Simulation summary

DFT-LDA gives Ga4N3As [Cm] an atomic volume of 13.6 Å3/atom.
PET-MAD-S 1.6 (machine-learned potential) gives Ba6HfO8 [Fm-3m] (at 4 GPa) an atomic volume of 19.8 Å3/atom.
MS-PBEl predicts that Rb2SeO2F4 [I4/mmm] has an atomic volume of 19.5 Å3/atom.
HSE predicts that ordered Ge0.25Si0.75 [I-42d] has an atomic volume of 20.7 Å3/atom.
r²SCAN gives Rb2Be2BrCl5 [Cm] an atomic volume of 28.1 Å3/atom.
HSE gives V2Pd [P4/nmm] (pressurized to 2 GPa) an atomic volume of 13.5 Å3/atom.
When unstrained NbAs2 (C2/m) is measured, the volume is 18.01 Å³/atom (295 K, diffraction). r²SCAN predicts that niobium diarsenide [C2/m] (-3% (100) biaxial strain) has an atomic volume of 17.4 Å3/atom.
When CoSn2 (I4/mcm) is measured, the volume is 18.42 Å³/atom (diffraction). SevenNet-0 (machine-learned potential) predicts that cobalt distannide [Fm-3m] has an atomic volume of 20.2 Å3/atom.
r²SCAN predicts that CrCu5 [P4/mmm] (remark: not the ground state; doubtful) has an atomic volume of 11.4 Å3/atom.
In experiments on unstrained NbS (P63/mmc), the volume is 15.42 Å³/atom (diffraction). r²SCAN+SOC predicts that NiAs-type niobium monosulfide (+1% [1-100] uniaxial strain) has an atomic volume of 15.7 Å3/atom.
r²SCAN+rVV10 predicts that Ge2Si [Fm-3m] has an atomic volume of 19.2 Å3/atom.
DFT-LDA predicts that K2AsOF5 [I4mm] has an atomic volume of 14.1 Å3/atom.
PBEsol+D3(BJ) predicts that Al2SnI6 [R3] has an atomic volume of 35.7 Å3/atom.
GGA-PBEsol gives SrPb5Te6 [C2/m] (+4.5% (010) biaxial strain) an atomic volume of 35.9 Å3/atom.
r²SCAN+D3(BJ)-ATM predicts that K2CdSnS4 [I-4] has an atomic volume of 28.1 Å3/atom.
PET-OMAD-S (machine-learned potential) predicts that ZrAuAl [P63/mmc] (+1.5% [11-20] uniaxial strain) has an atomic volume of 17.9 Å3/atom.